Simulation summary

crystal & space group & case & functional & remark & maximum zone-center phonon frequency (no LO-TO splitting) [cm^-1] & measured \\
\hline
foordite (tin niobate) & - & ε_[100] = -3.6%, uniaxial & r²SCAN+D3(BJ) & without LO-TO splitting & 897 & - \\
Mo$_{3}$Sn & P4/mmm, No. 123 & - & AM05 & without LO-TO splitting & 257 & - \\
KAlSiO$_{4}$ & I-4, No. 82 & - & DFT (r2SCAN) & without LO-TO splitting & 1036 & - \\
SiO2 & Pbca & - & DFT (r2SCAN) & without LO-TO splitting & 993 & SiO2 (P42/mnm): highest zone-centre phonon = 966.2 cm⁻¹ (Raman) \\
Ga$_{2}$CS & I-42d, No. 122 & lattice parameters set to Al$_{2}$CS values & DFT-PBEsol & without LO-TO splitting & 721 & - \\
HfZrNi$_{4}$B$_{4}$ & Cmmm, No. 65 & strained +1.2% in shear between [001] and [010] & PET-MAD-S 1.6 (machine-learned potential) & without LO-TO splitting & 547 & - \\
NbRh2Hg & I4/mmm & +2% biaxial strain in the (001) plane, other dimensions held & DFT-PBEsol & without LO-TO splitting & 169 & - \\
Pb4PBiO & I4mm & on the lattice of Ba4PBiO & DFT (r2SCAN) & without LO-TO splitting & 398 & - \\
CaHgCl$_{2}$ & R-3m, No. 166 & - & DFT (r2SCAN) & without LO-TO splitting & 267 & - \\
ZB gallium arsenide & - & strained +4.5% in shear between [001] and [110] & hybrid DFT (HSE06) & without LO-TO splitting & 274 & unstrained GaAs (F-43m): highest zone-centre phonon = 269.1 cm⁻¹ (polycrystal, 295 K, micro-Raman) \\
Na$_{3}$SbS$_{2}$Se$_{2}$ & Fmm2, No. 42 & - & DFT-PBEsol & without LO-TO splitting & 367 & - \\
MgHg2ZnTe4 & P3m1 & - & DFT (r2SCAN) & without LO-TO splitting & 262 & - \\